First-principles data

Cd3ZnSe3Te (P3m1) was studied in M05, where its theoretical electronic band gap equals 2.4 eV. CaBi2ZrO6 (R-3, #148) was studied in HISS, where its theoretical electronic band gap equals 4.6 eV. Within r2SCAN meta-GGA, GaAlN2 (R-3m) (at 1.5 GPa) is found to have a theoretical electronic band gap of 3.1 eV. KTlO2 (R-3m) was studied in GW (G0W0 from r2SCAN), where its theoretical electronic band gap equals 2.0 eV. Zn3CdGa2P2N8 (P1) was studied in r2SCAN meta-GGA, where its theoretical electronic band gap equals 2.1 eV. Within HSE06 hybrid DFT, CuAu-type NbIr (uniaxial strain ∥ [100]: -0.5%) is found to have a theoretical electronic band gap of 0.0 eV. As measured, unstrained NbIr (phase not stated) has a band gap of 0 eV (a metal, no gap). Na2CuAsS4 (I-42m, #121) (fixed Na2CuSbS4 cell) was studied in GW (G0W0 from HSE06), where its theoretical electronic band gap equals 2.4 eV. Within HISS+SOC, MoTaAlC (P6_3mc, #186) is found to have a theoretical electronic band gap of 0.0 eV. Within r2SCAN0, 8H-silicon carbide (+3% axial strain along [1-100] at fixed cross-section) is found to have a theoretical electronic band gap of 3.4 eV. In the lab, unstrained SiC (8H, P63mc) shows a band gap of 2.86 eV (indirect, exciton gap). Within HSE06 hybrid DFT, Al7P2As3Sb2 (R3m) (+3% biaxial strain in the (10-10) plane) is found to have a theoretical electronic band gap of 0.6 eV. Cs2AcLaTeS3 (Pm, #6) (fixed Cs2AcLaSeS3 cell) was studied in HSE06 hybrid DFT, where its theoretical electronic band gap equals 2.6 eV. Within mBJ, ordered Cd0.8Mg0.2Se (I-4m2, #119) (fixed Cd4MgS5 cell) is found to have a theoretical electronic band gap of 2.5 eV. Within HSE06 hybrid DFT, Au2WS4 (I-42m, #121) is found to have a theoretical electronic band gap of 1.3 eV. cesium silver indium chloride double perovskite was studied in HSE06@PBE, where its theoretical electronic band gap equals 2.2 eV. Within HSE06 hybrid DFT, CdO (R3m) is found to have a theoretical electronic band gap of 1.1 eV. As measured, CdO (Fm-3m) has a band gap of 0.84 eV (100 K, thermoreflectance). Ti3Cr2 (R-3m) (on the lattice of Ti3Mo2) was studied in HSE06 hybrid DFT, where its theoretical electronic band gap equals 0.0 eV. strontium hexafluoroplumbate (R-3, #148) was studied in GW (G0W0 from HSE06), where its theoretical electronic band gap equals 6.7 eV. Within DFT (PBEsol), BaLuO6I (P312, #149) is found to have a theoretical electronic band gap of 2.2 eV. Li3Zr3Pd2PtGa3 (Imm2, #44) was studied in GW (G0W0 from PBEsol), where its theoretical electronic band gap equals 1.2 eV. Ag5Au (Pmmm, #47) was studied in HSE06 hybrid DFT, where its theoretical electronic band gap equals 0.0 eV. Cs2CdO2 (I4/mmm, #139) (fixed Rb2CdO2 cell) was studied in PBEsol+D3(BJ), where its theoretical electronic band gap equals 1.8 eV. Within evGW0@r2SCAN, Ca2PtO4 (Cmmm, #65) is found to have a theoretical electronic band gap of 3.8 eV. Ba3GeS4O (R3m, #160) was studied in PBEsol+U, where its theoretical electronic band gap equals 2.5 eV. In experiments on Ba3GeS4O (orthorhombic), the band gap is 3.63 eV. Within HSE12s, HfTi2C3 (P3m1, #156) is found to have a theoretical electronic band gap of 0.0 eV. ordered In0.5Sc0.5BN2 (I-42m, #121) was studied in HSE06 hybrid DFT, where its theoretical electronic band gap equals 3.3 eV. Within HISS, ThSi2-type yttrium disilicide (I4_1/amd, #141) (+1% (001) biaxial strain) is found to have a theoretical electronic band gap of 0.0 eV. In the lab, unstrained YSi2 (phase not stated) shows a band gap of 0 eV (metallic, no gap). Within PBE0-1/3, 2H-gallium arsenide is found to have a theoretical electronic band gap of 2.5 eV. In the lab, GaAs (F-43m) shows a band gap of 1.43 eV (bulk). Within DD-RSH-CAM, SrZn2F6 (P-31m, #162) (uniaxial strain ∥ [1-100]: -2%) is found to have a theoretical electronic band gap of 11.7 eV. Within HSE06 hybrid DFT, cubic aluminum arsenide (+0.5% (111) biaxial strain) is found to have a theoretical electronic band gap of 2.1 eV. Experimentally, unstrained AlAs (F-43m) has a band gap of 2.2 eV (0 K). Within evGW@r2SCAN, Rb2Na2HgAs2 (R-3m, #166) is found to have a theoretical electronic band gap of 1.8 eV. Within HSE06 hybrid DFT, K4BeP2 (R-3m, #166) is found to have a theoretical electronic band gap of 1.8 eV. BaMgSnSe4 (P4/nbm, #125) (fixed BaMgTiSe4 cell) was studied in HLE16, where its theoretical electronic band gap equals 2.3 eV.